At the DFT (r2SCAN) level, Sc2Ni3Ir (R-3m) shows a ρ of 8.95 g cm⁻³, a signed distance to the hull of all other phases (positive above) of 14 meV atom⁻¹, an atomisation energy per atom of 5.48 eV/atom and a N(EF) of 0.96 per eV per atom.
At the DFT (r2SCAN) level, the (001) Co4MgB4 surface (P4_2/nmc) shows an oxygen adsorption energy calculated with the r²SCAN functional of -0.931 eV.
According to derived from r²SCAN, and from the RPA on the lowest face (on RPBE's orbitals, with r²SCAN's relaxation), WSi (P4/nmm) has a shear modulus × atomic spacing / surface energy (RPA) of 16.0.
According to DFT (r2SCAN), Tc2ReTi3 (P4/mmm) has a modulus of rigidity of 76 GPa and a modulus of elasticity of 204 GPa.
According to DFT (r2SCAN), a dilute In solute in Ti9ScN9 (P-1) has a solution enthalpy ΔH_sol of indium of 3.83 eV, a solution energy of In at the solubility limit of 3.93 eV and an In impurity relaxation volume Ω_rel of 5.7 Å^3.
According to DFT (r2SCAN), GaCo3Nb2 (P6_3/mmc) has a modulus of rigidity of 82 GPa and a modulus of elasticity of 214 GPa.
At the DFT (r2SCAN) level, TaTl3S4 (I-43m) shows a magnetic moment per atom of 0.00 μB per atom.
According to DFT (r2SCAN), Fe4CoZnO8 (F-43m) (remark: the magnetic order is undecided) has a largest site-resolved magnetic moment of 3.90 Bohr magnetons, a magnetic polarization J of 0.00 T and an energy by which FM order is favored over the best competing order of -85 meV per magnetic atom. Experiment gives Co0.5Zn0.5Fe2O4 (alloy, Fd-3m) a saturation moment per atom of 0.8286 μB (nanostructure, 4 K, VSM to 10 T).